{"formula": "tetragonal KRbNaHoF₆", "sg": "P4₂/mmc", "xc": "DFT-HSE06", "largest spin moment on one atom [μB]": 3.925}
{"formula": "trigonal NpH₃", "sg": "P3̄m1", "case": "+2.4% biaxial strain in the (0001) plane", "xc": "GAM", "largest spin moment on one atom [μB]": 3.770}
{"formula": "rhombohedral MgLa₂MnO₆", "sg": "R3̄", "xc": "B3LYP", "largest spin moment on one atom [μB]": 2.639}
{"formula": "rhombohedral CaCrF₆", "sg": "R3̄", "xc": "r2SCAN+SOC", "largest spin moment on one atom [μB]": 2.004, "largest orbital moment on one atom, in size [μB]": 0.137}
{"formula": "Cu4O3", "sg": "I41/amd", "experimental value": "ordered moment 0.46 μB (for Cu, on Cu²⁺, the only magnetic site, by neutron diffraction, on a natural single crystal)", "xc": "DFT-r2SCAN", "largest spin moment on one atom [μB]": 0.627}
{"formula": "La3Co2O7", "sg": "Cmcm", "xc": "PBE+U", "largest spin moment on one atom [μB]": 2.370}
{"formula": "Na4Mn3ZnF12", "sg": "Im-3m", "xc": "DFT-r2SCAN", "largest spin moment on one atom [μB]": 4.600}
{"formula": "orthorhombic LiNiNO₄", "sg": "Pnma", "xc": "PBE+U", "largest spin moment on one atom [μB]": 1.780}
{"formula": "trigonal Mn₂GeBr₆", "sg": "P3̄1m", "case": "P-31m order with 33% unlike pairs", "xc": "HLE16", "largest spin moment on one atom [μB]": 4.645}
{"formula": "tetragonal MnFe₂Al", "sg": "I4/mmm", "xc": "DFT-PBEsol", "largest spin moment on one atom [μB]": 2.121}
{"formula": "Ruddlesden–Popper Sr3V2O7", "sg": "I4/mmm", "xc": "DFT-HSE06", "remark": "doubtful: the run may have ended in a false, metastable or unconverged electronic or spin state", "largest spin moment on one atom [μB]": 1.061}
{"formula": "rhombohedral MnZrO₃", "sg": "R3c", "xc": "MS2", "largest spin moment on one atom [μB]": 4.429}